stannic oxide (SnO2) (I4/m) (under +2.25% shear between [100] and [001]) was studied in HSE06@PBE, where its calculated minimum vertical band gap equals 3.757 eV. Experiment gives unstrained SnO2 (rutile, P42/mnm) a band gap of 3.5 eV.
FeSi-type RuSi (P213) (+1.5% biaxial strain in the (111) plane, other dimensions held) was studied in DFT (PBEsol), where its calculated minimum vertical band gap equals 0.309 eV. In the lab, unstrained RuSi (P213) shows a band gap of 0.26 eV (electrical transport).
Within HSE06+D3, C10H9BrClNO2 (P2_1) (at 2 GPa) is found to have a calculated minimum vertical band gap of 4.863 eV and an orientationally averaged effective hole mass (harmonic average) of 3.321 m_0.
Cd4SSe2Te (P-4m2) (+1% uniaxial strain along [001]) was studied in HSE06 hybrid DFT, where its calculated minimum vertical band gap equals 1.321 eV, its strain energy equals 0.186 meV atom⁻¹ and its σ_uniaxial (tensile > 0) equals 0.260 GPa.